CaF2-type In2Pt by GGA-PBEsol -> volume 22 Å^3/atom [lab value: volume 21.48 Å³/atom (diffraction)]
CNbTa (P3m1), uniaxial strain ∥ [0001]: +1.5% by GGA-PBE -> lattice parameter a 3.119 Å, c lattice constant 25.27 Å, theoretical density 11.15 g/cc, ⟨d_NN⟩ 2.199 Å, shortest Ta–neighbor distance in the first coordination shell 2.195 Å, distance from Ta to its farthest first-shell neighbor 2.202 Å
GeBiSbS4, sheet by DFT-LDA (remark: doubtful) -> WF 6.1 eV
AlN4Y3 (Cmmm), Cmmm atomic arrangement by GGA-PBEsol -> volume 13 Å^3/atom
Al8AsP4Sb3 (R3m), -4.5% biaxial (0001) strain at constant perpendicular cell length by mBJ -> calculated VBM–CBM gap 0.5 eV
S4Se3Si2TeTi2, freestanding sheet by GGA-PBEsol -> density of states within about 0.2 eV of the Fermi energy 0.266 states/eV per atom
HfS4Zr (P1) by r²SCAN+D3(BJ) -> energy difference ΔE with respect to the C2/m arrangement having 33% dissimilar-atom pairs 0.202 meV/atom
MoSe4W (P-6m2) by GGA-PBEsol -> calculated VBM–CBM gap 0.7 eV [lab value: Mo0.5W0.5Se2 (monolayer, P63/mmc): optical gap 1.65 eV (monolayer, 12 K, photoluminescence)]
Si2TiV (Pmmm) by r²SCAN -> formation energy per atom -0.4 eV per atom
MoO6Te (P4/mmm) by PET-MAD-S 1.6 (machine-learned potential) -> volume 14 Å^3/atom
MoRu3Si3V2 (Amm2) by r²SCAN -> calculated VBM–CBM gap 0.0 eV
MgO2Zn (Pmmn), under biaxial strain of -2% in the (010) plane by rigid-ion Morse (force field) -> volume 9 Å^3/atom